DFT results

As measured, BaNb2O6 (P21/c) has a volume of 13.86 Å³/atom (diffraction). At the PBEsol level, BaNb₂O₆ (barium metaniobate) [C2/m, monoclinic] shows a volume per atom of 15.5 Å³/atom.
Experimentally, unstrained AgGaTe2 (I-42d) has a volume of 29.51 Å³/atom (diffraction). At the HSE06 level, AgGaTe₂ (silver gallium telluride) [I4̄2d, tetragonal] ((110)-plane biaxial strain: -1.5%) shows a volume per atom of 30.4 Å³/atom.
At the HSE06 level, BGaInSb₃ [Cc, monoclinic] shows a volume per atom of 26.3 Å³/atom.
At the PET-OMat-S (machine-learned potential) level, GeLa₂Rh₃ [R3̄m, rhombohedral] ((0001)-plane biaxial strain: -1.5%) shows a volume per atom of 18.9 Å³/atom.
At the PBEsol level, ordered Al₀.₄In₀.₂Ga₀.₄As [Cm, monoclinic] ((010)-plane biaxial strain: +1.2%) shows a volume per atom of 24.1 Å³/atom.
At the CHGNet 0.3.0 (machine-learned potential) level, La₆SSb₃Se₂ [C2/m, monoclinic] (-3% strain applied along the [010] axis) shows a volume per atom of 30.8 Å³/atom.
At the HSE06 level, CsLiWO₄ (caesium lithium tungstate) [I4̄, tetragonal] shows a volume per atom of 21.0 Å³/atom.
At the PET-OMAD-S (machine-learned potential) level, CaIn₄Sb₂ [R3̄m, rhombohedral] shows a volume per atom of 26.8 Å³/atom.
According to r²SCAN, InMg₃Pd₂ [P4/mmm, tetragonal] has a volume per atom of 17.9 Å³/atom.
At the LDA level, SrPdP [I41md] shows a volume per atom of 20.5 Å³/atom.
At the MACE-MPA-0 (machine-learned potential) level, CsK₂NbO₄ [I4̄, tetragonal] shows a volume per atom of 24.3 Å³/atom.
At the AM05 level, Nb₂TaW₅ [I4/mmm, tetragonal] shows a volume per atom of 16.3 Å³/atom.
At the r²SCAN level, AuCu₂Se₄V [P4̄2m, tetragonal] shows a volume per atom of 23.4 Å³/atom.
At the r²SCAN level, GaLa₂Ni [Amm2, orthorhombic] shows a volume per atom of 25.1 Å³/atom.
At the rev-vdW-DF2 level, SnW₃ [Pm3̄n, cubic] shows a volume per atom of 16.7 Å³/atom.
At the PBEsol level, WGe₂ (tungsten digermanide) [I4/mmm, tetragonal] ((001)-plane biaxial strain: +1%) shows a volume per atom of 15.1 Å³/atom.
According to PBEsol, O₂VW [R3̄m, rhombohedral] has a volume per atom of 10.4 Å³/atom.
At the SevenNet-0 (machine-learned potential) level, Ta4CP [C2/m] (remark: doubtful: it relaxed to a cell whose proportions differ from the given one's by over 8%) shows a volume per atom of 16.3 Å³/atom.
Experiment gives TiS (P63/mmc) a volume of 15.18 Å³/atom (diffraction). According to PBEsol, TiS (titanium(II) sulfide) [P6₃/mmc, hexagonal] has a volume per atom of 14.3 Å³/atom.
According to PBEsol, B2CTe [I-42d] has a volume per atom of 11.3 Å³/atom.
At the r²SCAN level, CaMgGe3 [Pmn21] shows a volume per atom of 24.5 Å³/atom.
According to LDA, Sb2Al2PAs3 [R3m] has a volume per atom of 25.8 Å³/atom.
According to TPSSh, GeS₄Tl₂Zn [I4̄2m, tetragonal] has a volume per atom of 23.5 Å³/atom.
At the HISS level, Y6SnSiC2 [Fm-3m] shows a volume per atom of 22.6 Å³/atom.